{"formula": "In2Ga2Te3Se3", "sg": "Cm, No. 8", "case": "using the In2Ga2Te3S3 cell parameters", "xc": "evGW@r2SCAN", "theoretical bandgap energy [eV]": 1.29}
{"formula": "Ru2CuAl6", "sg": "C2/c", "xc": "LDA", "theoretical bandgap energy [eV]": 0.00}
{"formula": "AlPS2Se2", "sg": "P1", "xc": "PBEsol", "theoretical bandgap energy [eV]": 1.48}
{"formula": "Cs2RbNbOF5", "sg": "I4mm, No. 107", "case": "under biaxial strain of +2% in the (100) plane, other dimensions fixed", "xc": "LDA", "theoretical bandgap energy [eV]": 0.00}
{"formula": "Zr2N2O", "sg": "I4/mmm, No. 139", "case": "(100) plane strained biaxially by +3%", "xc": "DSH", "theoretical bandgap energy [eV]": 3.59}
{"formula": "litharge (lead monoxide)", "case": "under uniaxial strain of -2% in the [100] direction", "xc": "vdW-DF3-opt2", "theoretical bandgap energy [eV]": 1.22, "lab value": "unstrained PbO (tetragonal alpha-PbO, P4/nmm): band gap 1.9 eV (optical measurement)"}
{"formula": "InAlS2Se", "sg": "Cmc2_1, No. 36", "case": "(010) plane strained biaxially by +3%", "xc": "DD-r2SCANH", "theoretical bandgap energy [eV]": 2.63}
{"formula": "Pb2Ge4SeTe5", "sg": "C2/m", "xc": "HSE06", "theoretical bandgap energy [eV]": 0.56}
{"formula": "lanthanum chromium oxide", "sg": "Imma, No. 74", "xc": "ωB97X", "theoretical bandgap energy [eV]": 9.52, "lab value": "LaCrO3 (orthorhombic, Pnma): optical gap 3.4 eV (optical measurement)"}
{"formula": "SrMgSn2Se4", "sg": "Imma", "case": "Imma order with 62% unlike pairs", "xc": "PBEsol", "theoretical bandgap energy [eV]": 0.00}
{"formula": "MgNbCo2", "sg": "Fm-3m, No. 225", "xc": "MS1", "theoretical bandgap energy [eV]": 0.00}
{"formula": "CsSrP", "sg": "P4/nmm", "xc": "B3LYP", "theoretical bandgap energy [eV]": 2.31}
{"formula": "AlSbSe", "sg": "P2_1/m, No. 11", "xc": "rev-vdW-DF2", "theoretical bandgap energy [eV]": 1.03}
{"formula": "RhPd4Zn5", "sg": "P4/mmm, No. 123", "case": "under uniaxial strain of +3% in the [001] direction", "xc": "vdW-DF2", "theoretical bandgap energy [eV]": 0.00}
{"formula": "rocksalt niobium(IV) carbide", "sg": "Fm-3m, No. 225", "case": "(110) plane strained biaxially by +1.6%", "xc": "WC", "theoretical bandgap energy [eV]": 0.00, "lab value": "unstrained NbC (NaCl type, Fm-3m): band gap 0 eV (a metal, no gap)"}
{"formula": "Zn6STe5", "sg": "P3m1, No. 156", "xc": "r2SCAN50", "theoretical bandgap energy [eV]": 3.85}
{"formula": "In4GeSb2Te", "sg": "I-42m, No. 121", "xc": "HSE06", "theoretical bandgap energy [eV]": 0.30}
{"formula": "Ba3GeO", "sg": "Pm-3m, No. 221", "xc": "MN12-SX", "theoretical bandgap energy [eV]": 0.00, "lab value": "Ba3GeO (Pnma): optical gap 0.58 eV (at an unstated temperature, by diffuse reflectance, on a polycrystal)"}
{"formula": "Mg4CdHgSe6", "sg": "P1", "xc": "HSE06", "theoretical bandgap energy [eV]": 2.48}
{"formula": "TlMnBr3", "sg": "Pm-3m, No. 221", "xc": "HSE06", "theoretical bandgap energy [eV]": 4.32}
{"formula": "Ti2TaNbCo12", "sg": "P4/mmm, No. 123", "xc": "MS1", "theoretical bandgap energy [eV]": 0.00}
{"formula": "LaCe2Sn3Bi6", "sg": "C2/m, No. 12", "case": "under uniaxial strain of +3% in the [010] direction", "xc": "HSE06", "theoretical bandgap energy [eV]": 0.00}
{"formula": "GdCr2Ge2", "sg": "I4/mmm, No. 139", "case": "using the NpCr2Ge2 cell parameters", "xc": "r2SCAN", "theoretical bandgap energy [eV]": 0.00}
{"formula": "MgHg3Se4", "sg": "Pc, No. 7", "case": "under uniaxial strain of +2% in the [001] direction", "xc": "PBEsol", "theoretical bandgap energy [eV]": 0.00}
{"formula": "WSSe", "sg": "R3m", "xc": "HISS", "theoretical bandgap energy [eV]": 1.44, "lab value": "WSSe (P3m1): optical gap 1.89 eV (film, 1 layer, 4 K, reflectance contrast and photoluminescence)"}
{"formula": "NbVO5", "sg": "P4/nmm", "case": "+2% uniaxial strain along [001]", "xc": "HSE06", "theoretical bandgap energy [eV]": 3.07}
{"formula": "C10H16N2S2", "sg": "P-1, No. 2", "case": "at 1 gigapascals", "xc": "LDA", "theoretical bandgap energy [eV]": 2.40}
{"formula": "titanium nitride bromide", "sg": "R-3m, No. 166", "case": "(0001) plane strained biaxially by +1.5%", "xc": "HSE06+D3(BJ)", "theoretical bandgap energy [eV]": 1.51}
{"formula": "Mn3ZnGe2", "sg": "P6/mmm, No. 191", "xc": "PBEsol+SOC", "theoretical bandgap energy [eV]": 0.00}
{"formula": "C4H10Cl2N10Zn", "sg": "C2/c, No. 15", "case": "at 12 gigapascals", "xc": "HSE06", "theoretical bandgap energy [eV]": 5.62}
{"formula": "Fe3GaTl2", "sg": "P4/mmm, No. 123", "xc": "HSE06", "theoretical bandgap energy [eV]": 0.00}
{"formula": "C14H14Cl2N2O4Pt", "sg": "C2/c", "case": "at 3 GPa", "xc": "LDA", "theoretical bandgap energy [eV]": 1.97}